Within rVV10, SeTe$_{2}$ [No. 1] (biaxial ε$_{∥}$ = +1%, (001) plane) is found to have a volume per atom of 33.0 A^3/atom.
K$_{4}$ZnSb$_{2}$ [No. 166] was studied in SCAN, where its volume per atom equals 42.3 A^3/atom.
MoSeTe [No. 160] (biaxial ε$_{∥}$ = +3%, (0001) plane) was studied in r2SCAN+rVV10, where its volume per atom equals 24.0 A^3/atom.
Within DFT (PBEsol), La$_{2}$PtSi$_{3}$ [No. 5] is found to have a volume per atom of 21.2 A^3/atom.
La2AgAuO6 [Pm] was studied in vdW-DF3-opt2, where its volume per atom equals 15.1 A^3/atom.
Within PET-OMat-S (machine-learned potential), hcp Fe [P63/mmc] (+0.75% biaxial strain in the (11-20) plane) is found to have a volume per atom of 10.3 A^3/atom. In the lab, unstrained Fe (Im-3m) shows a volume of 11.76 Å³/atom (298 K, diffraction).
HfPdAgSi$_{2}$ [No. 119] was studied in optB88-vdW, where its volume per atom equals 16.4 A^3/atom.
CuAlSn2O6 [R3] (at 8 GPa) was studied in DFT (PBEsol), where its volume per atom equals 10.4 A^3/atom.
Within MACE-MPA-0 (machine-learned potential), Er3InO [Pm-3m] is found to have a volume per atom of 21.8 A^3/atom.
CaCdF$_{4}$ [No. 141] was studied in SevenNet-0 (machine-learned potential), where its volume per atom equals 13.9 A^3/atom.
Within SevenNet-0 (machine-learned potential), Mg$_{2}$CdSe$_{3}$ [No. 9] is found to have a volume per atom of 27.9 A^3/atom.
Within DFT (PBEsol), Ba$_{2}$Rh [No. 225] is found to have a volume per atom of 33.3 A^3/atom.
Within DFT (PBEsol), GaAl4N5 [Immm] (+1.5% uniaxial strain along [010]) is found to have a volume per atom of 8.6 A^3/atom.
cubic Ni$_{4}$N (biaxial ε$_{∥}$ = +2.4%, (001) plane) was studied in CHGNet 0.3.0 (machine-learned potential), where its volume per atom equals 10.5 A^3/atom.
ZrTiMoPd [No. 216] was studied in r2SCAN meta-GGA, where its volume per atom equals 16.9 A^3/atom.
Within vdW-DF3-opt2, WMoTiC$_{3}$ [No. 174] is found to have a volume per atom of 10.4 A^3/atom.
Within DFT (PBEsol), NaS [No. 187] is found to have a volume per atom of 22.2 A^3/atom. As measured, NaS (R-3m) has a volume of 26.23 Å³/atom (diffraction).
Within BEEF-vdW, Pt3Cu2Ga [P2/m] is found to have a volume per atom of 14.4 A^3/atom.
Ti5Mo [P-1] was studied in DFT (PBEsol), where its volume per atom equals 16.2 A^3/atom.
Within HSE06 hybrid DFT, Y$_{2}$LuAuZn$_{2}$ [No. 164] is found to have a volume per atom of 22.7 A^3/atom.
Within PET-MAD-S 1.6 (machine-learned potential), ZrVGe [No. 129] is found to have a volume per atom of 17.0 A^3/atom.
ordered In$_{0.8}$Al$_{0.2}$P [No. 160] was studied in r2SCAN+SOC, where its volume per atom equals 24.6 A^3/atom.
MoPt2-type VNi$_{2}$ (under uniaxial strain of +1% in the [001] direction) was studied in r2SCAN meta-GGA, where its volume per atom equals 11.1 A^3/atom. Measurements on unstrained VNi2 (Immm) find a volume of 11.57 Å³/atom (diffraction).
Within DFT (PBEsol), Pb$_{2}$AlTaO$_{6}$ [No. 225] is found to have a volume per atom of 12.0 A^3/atom.